[optB88-vdW] La2P4Rh3Zn (P-4m2): density of states within about 0.4 eV of the Fermi energy = 0.386 states/eV per atom
[HSE06] Cu2MgSSe3Si(010) surface (Cm), 11.9 Å film: calculated band gap = 2.62 eV
[PET-OMAD-S (machine-learned potential)] Cu4Ge (I4/m): bulk modulus = 131 GPa
[optB86b-vdW] GaIr2Ni5 (Fmmm): density of states within about 0.4 eV of the Fermi energy = 1.358 states/eV per atom
[PBEsol] Sb2SrTi(11-20) surface (R-3m), 4.1 Å film: surface energy = 0.61 J/m2
[HSE06] MgRh2Zn2, (100) film, about 14 Å thick (on the ordered crystal's own axes), with Al for the outermost Zn: density of states within about 0.2 eV of the Fermi energy = 0.255 states/eV per atom
[PBEsol+DMFT] InMnTiS3 (Cmcm), neutral In interstitial, 36-atom cell (remark: not the ground state): largest paramagnetic-state d-shell local moment at long times = 2.974 Bohr magnetons, maximum equal-time d-shell moment = 3.267 Bohr magnetons
[HSE06] BaCaTe4 (P4/nbm): lattice constant a = 7.013 Å, unit-cell parameter c = 8.537 Å, ρ = 5.440 g/cm3, average nearest-neighbor distance ⟨dNN⟩ = 3.000 Å, average distance from Ba to its 8 nearest neighbors = 3.575 Å
[PBEsol] Ga2MoTi2 (P4/mbm): density of states within about 0.4 eV of the Fermi energy = 0.696 states/eV per atom
[r2SCAN] Al2Co8TiW (P3m1): density of states within about 0.4 eV of the Fermi energy = 0.957 states/eV per atom, spin polarisation near the Fermi level = -37.69 %, maximum local spin moment = 1.809 Bohr magnetons
[mBEEF] CIn2La6O (Fm-3m), Cl_C center, 1 in 4: density of states within about 0.4 eV of the Fermi energy = 0.576 states/eV per atom
[MACE-MPA-0 (machine-learned potential)] FeRhTaZn(110) surface (F-43m), 10.6 Å film: surface energy = 2.15 J/m2
[HSE06] Rh5Ge3, (100) film, about 14 Å thick, with Au for the outermost Rh: density of states within about 0.2 eV of the Fermi energy = 0.327 states/eV per atom
[r2SCAN+rVV10] Sc2C (P-3m1), Re substituting for Sc, 1 in 18: energy of substitution = 1.39 eV
[PBEsol+SOC] MnNiS4 (C2/m): density of states within about 0.2 eV of the Fermi energy = 0.421 states/eV per atom, maximum local spin moment = 2.676 Bohr magnetons, maximum absolute m_orb over all atomic sites = 0.003 Bohr magnetons
[HISS] L12 Fe3Ga: density of states within about 0.4 eV of the Fermi energy = 0.511 states/eV per atom, spin polarisation near the Fermi level = -55.36 %, maximum local spin moment = 3.029 Bohr magnetons [measured: Fe3Ga (Fm-3m): ordered moment 2.5 μB (for Fe)]
[PET-OMat-S (machine-learned potential)] GaRh3(111) surface (Pm-3m), 6.6 Å film: surface energy = 1.51 J/m2
[r2SCAN] SrFeO6I (P312), Cl substituting for I, 1 in 6 (remark: not the ground state): lattice constant a = 5.159 Å, unit-cell parameter c = 5.334 Å, mean distance between the dopant and its 6 nearest neighbours = 1.681 Å, relative variation of the volume per atom = -1.946 %
[HSE06] CoNi2Si4Ti2 (P3m1), neutral v_Ni center (next to 5 Si and 3 Ti), 36-atom cell: density of states within about 0.4 eV of the Fermi energy = 0.252 states/eV per atom
[r2SCAN] CoCu4Pt2(010) surface (Immm), 5.4 Å film: average nearest-neighbor distance ⟨dNN⟩ = 2.506 Å, z_max − z_min of the slab's atomic positions = 3.765 Å, closest atom–atom distance = 2.485 Å
[PET-MAD-S 1.6 (machine-learned potential)] Au2Ta3 (I4/mmm): lowest zone-center optical phonon frequency (negative if imaginary) = 91.05 cm⁻¹
[r2SCAN] C3PZr4(11-20) surface (R-3m), 6.7 Å film: average nearest-neighbor distance ⟨dNN⟩ = 2.226 Å, z_max − z_min of the slab's atomic positions = 5.984 Å, closest atom–atom distance = 2.130 Å
[r2SCAN] Co2IrRh (I-4m2), neutral v_Co center (site 2 of 2), 36-atom cell: average outward relaxation of the first-neighbor shell around the defect = -0.018 Å, maximum atomic displacement in the host lattice = 0.056 Å
[HSE06] Br6MgRbSb (P312): lattice constant a = 7.133 Å, unit-cell parameter c = 7.721 Å, ρ = 3.470 g/cm3, average nearest-neighbor distance ⟨dNN⟩ = 2.793 Å, closest atom–atom distance = 2.690 Å
[r2SCAN] Se4SnZn2 (I-4), In_Sn center, 1 in 5: energy of substitution = 0.32 eV
[HSE03] Pd3Se8 (R-3), Cu_Pd center, 1 in 9: density of states within about 0.4 eV of the Fermi energy = 0.453 states/eV per atom
[BEEF-vdW] Ba3Ni2O6 (I4/mmm) (remark: doubtful: it includes the strain energy of another functional's geometry): formation energy per atom = -1.88 eV per atom
[r2SCAN] NbSbSi (P4/nmm), Bi_Sb center, 1 in 8: energy of substitution = 0.81 eV
[r2SCAN] NaTaO3 (R3c): mean high-frequency relative permittivity = 4.609, orientationally averaged refractive index in the long-wavelength limit = 2.147, refractive index difference ne − no = -0.004
[B3LYP] ordered Ag2SiSe0.5S0.5Te2 (Cm): calculated band gap = 1.59 eV
[HSE06] PbCdSn2S4 (Pm), neutral Sn vacancy (3-fold site), 32-atom cell: calculated largest Eg near the Fermi energy = 0.848 eV, calculated energy separation between the highest filled and lowest empty states = 0.848 eV
[r2SCAN] Ba2P (Fd-3m): formation energy per atom = -1.04 eV per atom